First-principles data

Calculations on monoclinic Al1 La2 O6 Sc1 (C2/m, monoclinic) with hybrid DFT (HSE06) yield a theoretical band gap of 5.49 eV.

With DFT (r2SCAN), we obtain for orthorhombic B3 Co1 Ti1 (Imma, orthorhombic) a bulk modulus of 278 GPa.

Calculations on Gd2MnOs3 (P63/mmc) with DFT (r2SCAN) yield a net magnetic moment of 1.81 μB/atom.

With DFT (r2SCAN), we obtain for monoclinic Li4 Ni5 O10 (C2/m, monoclinic) a net magnetic moment of 0.21 μB/atom.

With hybrid DFT (HSE06), we obtain for Li8Sb2O9 (P-1) a theoretical band gap of 4.74 eV.

With DFT (r2SCAN), we obtain for hexagonal Hg1 Zn1 Zr1 (P6₃/mmc, hexagonal) (remark: the magnetic order is undecided) a largest atomic moment of 0.17 μB, a magnetisation of 0.06 T, a size of the spin polarisation at Fermi level of 19 % and a lead of parallel spins over the best other order of 0.0 meV per magnetic atom.

With DFT (PBE), we obtain for inverse tetragonal Heusler Mn₂PtSn a density of 11.13 g/cm³, an energy above competing phases of 148 meV/atom, a cohesive energy of 4.27 eV/atom and a states at Fermi level of 0.48 per eV per atom.

Experimentally, LuTaO4 (P2/c) has a volume of 11.92 Å³/atom (diffraction). Calculations on M-type LuTaO₄ with r2SCANh yield a volume of 11.8 Å³/atom.

Calculations on triclinic Au2 F15 Sc3 (P-1, triclinic) with r2SCAN+rVV10 yield a volume of 15.4 Å³/atom.

With DFT (r2SCAN), we obtain for TaNbO4I2 (P21/m) a density of 6.19 g/cm³, an energy above competing phases of 10 meV/atom and a cohesive energy of 5.78 eV/atom.

With DFT (r2SCAN), we obtain for monoclinic Lu2 O6 Sn1 Sr1 (P2₁, monoclinic) a net magnetic moment of 0.00 μB/atom.

With r2SCAN+U, we obtain for BaMn2O3 (Immm) a spin polarisation of a current along its best direction of 0.0 %, a largest altermagnetic splitting of 0.00 eV and a mean altermagnetic splitting of 0.000 eV.